First-principles data

| crystal | space group | case | theory | remark | result | experiment |
|---|---|---|---|---|---|---|
| GeO2 | Cc | - | HSE06 | - | calculated minimum direct band gap 5.588 eV | GeO2 (rutile, P42/mnm): band gap = 4.6 eV |
| ScInAl2N4 | No. 10 | P = 6 GPa | DD-r2SCANH | - | calculated minimum direct band gap 3.310 eV | - |
| Cs2PtF2Br2 | No. 25 | - | DD-r2SCANH | - | calculated minimum direct band gap 5.644 eV | - |
| In2Ga2P3Bi | No. 35 | - | HISS+SOC | - | calculated minimum direct band gap 0.265 eV | - |
| ZnAlAsSe | No. 160 | - | evGW0@PBEsol | - | calculated minimum direct band gap 2.537 eV | - |
| CdZn2Se3 | No. 44 | P = 2 GPa | vdW-DF-C09 | - | calculated minimum direct band gap 1.098 eV | - |
| CuGaSe2 (copper gallium diselenide) | No. 194 | - | r²SCAN | - | calculated minimum direct band gap 0.497 eV | CuGaSe2 (chalcopyrite, I-42d): band gap = 1.7 eV |
| AuAlSe2 | No. 84 | - | LDA | - | calculated minimum direct band gap 2.740 eV | - |
| SrTe (strontium telluride) | No. 216 | - | TASK | - | calculated minimum direct band gap 5.045 eV | SrTe (Fm-3m): smallest direct gap = 3.6 eV (optical spectroscopy) |
| Ga7PSb6 | No. 119 | in the unit cell of Al7PSb6 | M06-2X | doubtful | calculated minimum direct band gap 2.951 eV | - |
| Hf2SnS3Se3 | R3 | on the lattice of Hf2TiS3Se3 | r2SCAN+rVV10 | - | calculated minimum direct band gap 1.072 eV | - |
| OsP4 (osmium tetraphosphide) | No. 20 | - | DD-RSH-CAM | - | calculated minimum direct band gap 1.714 eV | OsP4 (h, triclinic, P-1): band gap = 0.6 eV (powder, 450 to 500 K, thermal gap, twice the resistivity activation energy, resistivity vs temperature) |
| Li2CdSiSeTe3 | Cm | - | HSE06 | - | calculated minimum direct band gap 2.023 eV | - |
| K3ClBr2 | No. 164 | - | LDA | - | calculated minimum direct band gap 4.105 eV | - |
| CdZn2SeTe2 | No. 156 | - | WC | doubtful: the gap is so narrow that the bands may be crossed or inverted | calculated minimum direct band gap 0.103 eV | - |
| SiGe | No. 156 | P = 6 GPa | B3LYP | - | calculated minimum direct band gap 1.982 eV | - |
| Li2O | Fm-3m | +2.25% shear strain between [001] and [110] | DSH | - | calculated minimum direct band gap 9.313 eV | - |
| Sr2RuH6 | No. 225 | +3% (001) biaxial strain | mBEEF | - | calculated minimum direct band gap 2.876 eV | - |
| Zn6SeTe5 | No. 115 | - | optB86b-vdW | - | calculated minimum direct band gap 1.133 eV | - |
| Mg3TaN3 | Cmcm | +2% biaxial strain in the (100) plane | TM | doubtful: the gap is so narrow that the bands may be crossed or inverted | calculated minimum direct band gap 0.025 eV | - |
| Sr3CaBr8 | No. 139 | [001] axis strained uniaxially by +3% | GW (G0W0@r2SCAN) | - | calculated minimum direct band gap 6.156 eV | - |
| MgAlPSe | R3m | - | HSE06 | - | calculated minimum direct band gap 3.375 eV; harmonic mean of the directional hole effective masses 0.385 m₀ | - |
| Cs2SrCd2S4 | No. 12 | in the unit cell of Cs2SrZn2S4 | WC | - | calculated minimum direct band gap 2.029 eV | - |
| InGaZnO4 (IGZO) | No. 160 | - | r2SCAN0 | - | calculated minimum direct band gap 4.017 eV | InGaZnO4 (R-3m): band gap = 3.5 eV (single crystal) |
| Ba2HfS2Se2 | No. 139 | - | r²SCAN | - | calculated minimum direct band gap 1.025 eV | - |
| Cd2SeTe | No. 122 | - | DD-RSH-CAM+SOC | - | calculated minimum direct band gap 1.486 eV | - |
| LiCo2GaSe4 | No. 121 | - | PBEsol+SOC | - | calculated minimum direct band gap 0.415 eV | - |
| delafossite ScCuO2 | R-3m | -1.2% uniaxial strain along [0001] | HSE06 | - | calculated minimum direct band gap 3.686 eV | unstrained ScCuO2 (3-layer polytype, R-3m): optical gap = 3.88 eV (powder, UV-vis absorption spectra) |
| wurtzite zinc sulfide | No. 186 | - | M05-2X | - | calculated minimum direct band gap 5.797 eV | band gap = 3.91 eV (2H, 2 K, gap at Gamma) |
| MgCN2 (magnesium cyanamide) | No. 166 | +2% biaxial strain in (11-20), no Poisson relaxation | PBE0 | - | calculated minimum direct band gap 6.585 eV | - |
| Al6P2AsSb3 | P3m1 | +3% biaxial strain in the (11-20) plane, other dimensions held | optB88-vdW | doubtful: the gap is so narrow that the bands may be crossed or inverted | calculated minimum direct band gap 0.091 eV | - |
| Ga3BP4 | No. 25 | - | r²SCAN | - | calculated minimum direct band gap 1.161 eV | - |